First-principles data

Compound  Symmetry  Case  Method  Result  observed
monoclinic RbBe2F5  C2  shear strain of +4.5% between the [010] and [100] directions  r²SCAN  energy relative to the unstrained cell 1.801 meV/atom; shear stress 0.915 GPa  -
orthorhombic In2SbAsS6  Pmn21  -  r²SCAN  electron effective mass 0.55 electron masses  -
corundum-type In2O3  R-3c  +1.5% isotropic strain within the (11-20) plane  HSE06  theoretical smallest direct gap 2.589 eV  unstrained In2O3 (cubic bixbyite, Ia-3): band gap = 2.7 eV (single crystal, photoemission)
tetragonal Ba2Sr2Bi2O  I4/mmm  -  PBEsol+D3  hole mass (harmonic mean over directions) 0.179 m_e; shear modulus (Hill average) 21.62 GPa; Young's modulus (Hill average) 54.83 GPa; elastic constant C11 84.28 GPa; elastic constant C12 17.21 GPa; elastic constant C13 22.55 GPa  -